DFT results

Calculations on Cs$_4$CuKO$_2$Se (P4/mmm) with r2SCAN yield a calculated smallest direct gap of 1.102 eV.

Calculations on BaO$_6$PbW (P312) (at 6 GPa) with PBEsol yield a volume of 15.1 Å³/atom.

With PBEsol, we obtain for antifluorite dimagnesium germanide (Fm$\bar{3}$m) a bulk modulus of 53 GPa. As measured, Mg2Ge (Fm-3m) has a bulk modulus of 54.6 GPa (single crystal, from measured single-crystal elastic constants).

With HSE06, we obtain for orthorhombic CuO$_2$Sr a volume of 14.3 Å³/atom.

With PET-OMat-S (machine-learned potential), we obtain for CHf$_2$InTa (P4/mmm) a bulk modulus of 152 GPa.

Calculations on AgMgZn$_2$ (I4/mmm) with PBEsol yield an elastic Debye temperature of 269.0 K.

Calculations on ordered MgSe$_{0.2}$Te$_{0.8}$ (I$\bar{4}$m2) (-2% biaxial strain in the (001) plane) with r2SCAN yield a lowest optical phonon at the zone centre (negative if imaginary) of 39.53 cm⁻¹, a mean electronic relative permittivity of 4.868, a long-wavelength refractive index (mean over directions) of 2.206 and a birefringence (extraordinary less ordinary index) of 0.017.

Calculations on As$_6$C$_6$Mn$_2$Os (P$\bar{3}$1m) with HSE06 yield an energy of formation of 1.18 eV/atom.

Calculations on CoKTe$_2$ (R3m) (on the lattice of KCoSe2) with r2SCAN yield a lowest optical phonon at the zone centre (negative if imaginary) of 141.0 cm⁻¹.

With LDA, we obtain for TiTaMo4 (Cmmm) a density of states within about 0.2 eV of the Fermi level of 0.567 states/eV per atom.

With PET-OMAD-S (machine-learned potential), we obtain for BrCdCl$_5$KSb (P1) an energy of formation of -1.20 eV/atom.

With PBE0, we obtain for InNbRbTe$_4$Tl (I222) (on the lattice of CsTlInNbTe4) a calculated smallest direct gap of 2.495 eV.